First-principles data

Calculations on RhAs3 (rhodium triarsenide) (Im-3) with PBE yield an effective isotropic shear modulus μ of 73.0 GPa, an E (polycrystalline average) of 181 GPa, an isotropic Poisson's ratio of 0.241, a single-crystal elastic constant C11 of 221 GPa, a single-crystal elastic constant C12 of 64.0 GPa and a single-crystal elastic constant C13 of 64.0 GPa.

With B3LYP, we obtain for TeI4 (I41/amd) (remark: it relaxed far from the starting structure) a length of lattice vector a of 26.784 Å and a c-axis lattice parameter of 18.040 Å. In experiments on it, a = 16.12, c = 11.2 Å (tetragonal, X-ray diffraction).

Calculations on theta-CuAl2 (I4/mcm) with LDA yield a volume of 14.0 Å3/atom. In experiments on it, the volume is 14.96 Å³/atom (diffraction).

With r2SCAN0, we obtain for BaSrTi2O6 (BST50) (Fm-3m) (geometry: r2SCAN) a theoretical bandgap energy of 4.32 eV. Measurements on Ba0.5Sr0.5TiO3 (alloy, Pm-3m) find an optical gap of 3.05 eV (film, spin-coated at 5500 rpm on Si, annealed at 850 C, Tauc plot from reflectance).

With r2SCAN+rVV10, we obtain for ferroelectric sodium nitrite (remark: the highest of several in any direction) a zone-centre longitudinal optic mode frequency of 1386 cm⁻¹.

With PBE+D3, we obtain for Li2SiO3 (lithium metasilicate) (Cmc2_1) a formation energy per atom of -2.62 eV atom⁻¹. Measurements on it find a formation enthalpy of -1648.1 kJ/mol, or -2.8469 eV/atom (298 K).

Calculations on orthorhombic barium hydride with vdW-DF3-opt2 yield a theoretical Eg^dir of 3.34 eV.

Calculations on Tl4CdI6 (P4/mnc) (at the r2SCAN+rVV10 geometry) with G0W0 from HSE06 yield a theoretical Eg^dir of 3.36 eV. Experimentally, it has a band gap of 2.8 eV.